Computed values

indium aluminum arsenide (In2AlAs3) (Imm2, #44) by LDA -> volume 26 Å³ per atom
D022 TaAl3 by PBE -> volume 16 Å³ per atom; vs observed: volume 15.75 Å³/atom (293 K, diffraction)
zinc-blende BP (F-43m), +0.5% uniaxial strain along [111] by PET-OMAD-S (machine-learned potential) -> volume 12 Å³ per atom; vs observed: unstrained BP (F-43m): volume 11.68 Å³/atom (diffraction)
LaAg intermetallic (Pm-3m, #221) by PBEsol -> volume 26 Å³ per atom; vs observed: volume 26.58 Å³/atom (diffraction)
Nb (Im-3m, #229), external pressure of 4 GPa by vdW-DF-cx -> volume 17 Å³ per atom; vs observed: Nb (Im-3m) at ambient pressure: volume 17.98 Å³/atom (diffraction)
Zr3Al (Pm-3m), at 8 GPa by EAM (force field) -> volume 21 Å³ per atom; vs observed: Zr3Al (Pm-3m) at ambient pressure: volume 21.18 Å³/atom (diffraction)
cubic ZnSe, biaxially strained by -1% in the (111) plane by PET-OMat-S (machine-learned potential) -> volume 23 Å³ per atom; vs observed: unstrained ZnSe (F-43m): volume 22.76 Å³/atom (diffraction)
delta-WC, biaxially strained by +3% in the (0001) plane by PBE -> volume 11 Å³ per atom; vs observed: unstrained WC (P-6m2): volume 10.38 Å³/atom (diffraction)
K2Sb2Al2O7 (P-3m1, #164) by r2SCAN+rVV10 -> volume 17 Å³ per atom; vs observed: volume 17.00 Å³/atom (293 K, diffraction)
wurtzite MgS (P63mc) by r2SCAN -> volume 23 Å³ per atom; vs observed: MgS (Fm-3m): volume 17.61 Å³/atom (diffraction)
YTiSn (P4/nmm) by PET-OMat-S (machine-learned potential) -> volume 24 Å³ per atom
TaV2CN2 (P3m1, #156) by PBEsol -> volume 9 Å³ per atom
Lu (P63/mmc, #194), external pressure of 1 GPa by PBEsol -> volume 27 Å³ per atom; vs observed: Lu (P63/mmc) at ambient pressure: volume 29.69 Å³/atom (diffraction)
2H-SiC (P63mc), +1.6% biaxial strain in the (11-20) plane by MEAM (force field) -> volume 11 Å³ per atom; vs observed: unstrained SiC (P63mc): volume 10.34 Å³/atom (diffraction)
TiNb2CN2 (P-6m2, #187) by PBE -> volume 11 Å³ per atom
ordered Ga0.5Al0.5Sb (P-4m2, #115) by PBEsol -> volume 29 Å³ per atom